Formula, Space group, System, Method, Work function Φ [eV], expt.
NiRe, P4/mmm, "(101) surface, spin-paired calculation", r²SCAN, 5.3, -
AuCa2Si2, Immm, (112) surface, r²SCAN, 3.5, -
Ni5Al3, Cmmm, "(110) surface, no spin", r²SCAN, 4.7, -
α-Sn3Co, -, (100) surface, r2SCAN+rVV10, 4.4, -
CrSi2-type niobium digermanide, -, (22-43) surface, r²SCAN, 4.4, -
MnTmSi, Pnma, (001) surface, r²SCAN, 3.0, -
Nb3CrS6, P6322, (0001) surface, r2SCAN+rVV10, 4.2, -
KCu2S3, Cmcm, (010) surface, r²SCAN, 3.0, -
orthorhombic iridium monosilicide, -, (010) surface, r²SCAN, 4.9, IrSi (Pnma): work function = 5.08 eV (photoemission in UHV)
Ni4ThDy, Pmmm, (102) surface, r²SCAN, 3.5, -
Al2ZnAu7, I4/mmm, (001) surface, r²SCAN, 4.4, -
Ti2GaC MAX phase, P63/mmc, (10-10) surface, r²SCAN, 4.0, -